La3Ru8B6 (Fmmm): calculated and measured properties

Debye temperature
- experiment: 307 K (Ca3Rh8B6-type orthorhombic, ceramic, calorimetric, heat capacity)
- calculated, r²SCAN: 397 K

Band gap
- experiment: 0 eV (a metal, no gap)
- calculated, r²SCAN: 0.00 eV
- calculated, BLYP: 0.00 eV
- calculated, GGA-PBEsol: 0.00 eV
- calculated, GGA-PBE: 0.00 eV